SCAN run on C3Si2Sn in I-4m2, under biaxial strain of -2.4% in the (001) plane finished: volume = 12 Å³ per atom
MACE-MPA-0 (machine-learned potential) run on TaWMoNi in F-43m finished: volume = 15 Å³ per atom
PBE run on CrMnSe2 in P-3m1, at p = 5 GPa (remark: not the ground state) finished: volume = 17 Å³ per atom
PET-OMat-S (machine-learned potential) run on ordered TiGa0.5Al0.5 in Pmm2, +1.5% uniaxial deformation along [100] finished: volume = 16 Å³ per atom
rigid-ion Morse (force field) run on tetragonal rutile-type O2Sn finished: volume = 12 Å³ per atom [experimental value: volume 11.92 Å³/atom (diffraction)]
PBE+D3(BJ) run on WMo3S5Se3 in Cm, +1.5% biaxial strain in the (100) plane finished: volume = 19 Å³ per atom
PBEsol run on AgAu in Pm finished: volume = 17 Å³ per atom
PET-MAD-S 1.6 (machine-learned potential) run on ordered Ga0.5Al1.5O3 in R3, +2% uniaxial deformation along [0001] finished: volume = 9 Å³ per atom
PBEsol run on Sr2PbZrO6 in P4/mmm, at 4.5 GPa finished: volume = 14 Å³ per atom
PET-MAD-S 1.6 (machine-learned potential) run on In3NSb2 in P3m1 finished: volume = 28 Å³ per atom
RPBE run on Ba2BiO6Ta in P4/mmm finished: volume = 17 Å³ per atom
PET-OMat-S (machine-learned potential) run on ordered Si0.5Ge0.5 in Pmma, under biaxial strain of -0.5% in the (001) plane finished: volume = 22 Å³ per atom
GFN1-xTB (tight binding) run on ordered Si0.5Sn0.5 in Pmm2 finished: volume = 26 Å³ per atom
PBE run on CN2Ti2V in P-3m1 (remark: doubtful) finished: volume = 9 Å³ per atom
r²SCAN+D3(BJ) run on PtTaTe4 in P2/m finished: volume = 28 Å³ per atom
r2SCAN run on C5Ta2Ti2V in R-3m, under biaxial strain of +0.75% in the (0001) plane finished: volume = 10 Å³ per atom